Simulation summary

Fe3N2 (Pnma), (001) surface, 22.0 Å film | HISS | calculated band gap Eg 0.00 eV
Pd2Ca2Ge(100) (C2/c), film thickness 9.4 Å | rev-vdW-DF2 | E_vac − EF 2.88 eV
Rh2PtCdO6 (Cmmm), F_O (2-fold site), 1-in-24 replacement | HSE06 | density of electronic states g(E) within roughly 0.4 eV on either side of the Fermi level 0.280 states/eV per atom
KScSeTe (R3m), neutral Se vacancy, 28-atom cell | HSE06 (remark: doubtful: the moment doesn't fit the electron count, so bands are partly filled on this k-mesh) | calculated largest gap near EF 1.025 eV | calculated energy separation between the highest filled and lowest empty states 0.000 eV | total magnetization of the cell 0.750 Bohr magnetons | maximum spin magnetic moment on a single atom 0.071 Bohr magnetons
Ti4Pd3CaO12 (Im-3), vanadium substituting for Ti, 1-in-8 replacement | PBEsol | total magnetization of the cell 1 Bohr magnetons | maximum spin magnetic moment on a single atom 0.758 Bohr magnetons
SnInTi4C2(11-20) (P-6m2), film thickness 6.2 Å | PET-MAD-S 1.6 (machine-learned potential) | surface energy 2.27 J/m²
Ca2Pt3InAl4 (P-4m2), Zn substituting for In, 1 in 4 | PBEsol | density of electronic states g(E) within roughly 0.4 eV on either side of the Fermi level 0.470 states/eV per atom
Si4Sn3Ge (P-43m), neutral Si_Ge, simulation box of 32 atoms | r2SCAN | density of electronic states g(E) within roughly 0.4 eV on either side of the Fermi level 0.017 states/eV per atom
MgNaSb (P4/nmm), Sn_Sb, 1-in-16 replacement | PBEsol | substitutional energy 1.30 eV
AgGe2As3 (Cc) | PBEsol | E_f 0.06 eV per atom
Y4N2S2Se (C2/m) | mBEEF | electron effective mass 1.11 mₑ
RuNb4 (C2/m) | HISS | calculated band gap Eg 0.00 eV
Zr4HfSe10 (C2/m) | r2SCAN+D3(BJ) | a-axis lattice constant 13.98 angstrom | b lattice parameter 3.779 angstrom | lattice parameter c 14.47 angstrom
Hg2CdTe3 (Cc), Zn_Cd, 1-in-6 replacement | HSE06 | calculated largest gap near EF 0.441 eV | calculated energy separation between the highest filled and lowest empty states 0.441 eV
MoSrO4 (Cmcm) | SevenNet-l3i5 (machine-learned potential) | volume 17.3 A^3/atom; vs lab value: MoSrO4 (I41/a): volume 14.55 Å³/atom (diffraction)
AgZrHf (P4/mmm) | MS0 (remark: doubtful: it includes the strain energy of another functional's geometry) | E_f -0.18 eV per atom